Simulation summary

Within PBE, rhombohedral KRbH2 (space group R-3m, No. 166) is found to have an atomic volume of 25 Å^3/atom. Within r2SCAN, cubic SnTaBa2O6 (space group Fm-3m, No. 225) is found to have an atomic volume of 15 Å^3/atom. Within PBEsol, D022 Ni3Nb is found to have an atomic volume of 12 Å^3/atom. Measurements on it find a volume of 12.14 Å³/atom (diffraction). Within MACE-MPA-0 (machine-learned potential), hexagonal ZrN (space group P63/mmc, No. 194) is found to have an atomic volume of 12 Å^3/atom. In the lab, ZrN (Fm-3m) shows a volume of 11.99 Å³/atom (diffraction). Within PBE, 15R-ZnS is found to have an atomic volume of 20 Å^3/atom. In the lab, it shows a volume of 19.85 Å³/atom (15-layer polytype, diffraction). Within revTPSS, orthorhombic SnGeO4 (space group F222, No. 22) is found to have an atomic volume of 12 Å^3/atom. 4Hb-TaSe2 (space group P63/mmc) was studied in PBE+D3(BJ), where its atomic volume equals 21 Å^3/atom. Measurements on it find a volume of 21.75 Å³/atom (diffraction). cubic Cd4SeS3 (space group P-43m, No. 215) was studied in r2SCAN, where its atomic volume equals 26 Å^3/atom. Within r2SCAN, Ni3S2 (space group R32) is found to have an atomic volume of 13 Å^3/atom. When Ni3S2 (R32) is measured, the volume is 13.50 Å³/atom (diffraction). beta-ZrNCl was studied in r2SCAN+rVV10, where its atomic volume equals 17 Å^3/atom. Measurements on ZrNCl (R-3m) find a volume of 17.29 Å³/atom (diffraction). HfV2TiO8 (space group Pmmm) was studied in PBEsol, where its atomic volume equals 11 Å^3/atom. monoclinic Al2B3As4P (space group Cm, No. 8) was studied in PBEsol, where its atomic volume equals 16 Å^3/atom. Within SCAN, Mg8S6SeTe (space group Cm) is found to have an atomic volume of 24 Å^3/atom. orthorhombic NiPtGeSi (space group Pmn21, No. 31) was studied in SevenNet-l3i5 (machine-learned potential), where its atomic volume equals 14 Å^3/atom. trigonal In6SbAs2P3 (space group P31m, No. 157) was studied in SevenNet-0 (machine-learned potential), where its atomic volume equals 29 Å^3/atom. Within AM05, cubic Zn3LiAg4 (space group Im-3m, No. 229) is found to have an atomic volume of 15 Å^3/atom. monoclinic InAl3Y2N6 (space group C2/m, No. 12) was studied in PBEsol, where its atomic volume equals 11 Å^3/atom. Within PBE+D3, orthorhombic NaRbO2 (space group Pmmn, No. 59) is found to have an atomic volume of 18 Å^3/atom. Within SevenNet-0 (machine-learned potential), monoclinic Ni4GeSi3 (space group Pm, No. 6) is found to have an atomic volume of 13 Å^3/atom. monoclinic Ti3CN2 (space group C2/m, No. 12) was studied in PET-OMat-S (machine-learned potential), where its atomic volume equals 10 Å^3/atom. Within LDA, trigonal WRb2Cs2SeO6 (space group P3, No. 143) is found to have an atomic volume of 23 Å^3/atom. Within CHGNet 0.3.0 (machine-learned potential), B2 AuY is found to have an atomic volume of 24 Å^3/atom. As measured, it has a volume of 22.54 Å³/atom (diffraction). Within WC, monoclinic La7CaSr6 (space group Pm, No. 6) is found to have an atomic volume of 40 Å^3/atom. rhombohedral AlNi (space group R-3m, No. 166) was studied in PBE, where its atomic volume equals 13 Å^3/atom. Experiment gives AlNi (Pm-3m) a volume of 11.96 Å³/atom (diffraction).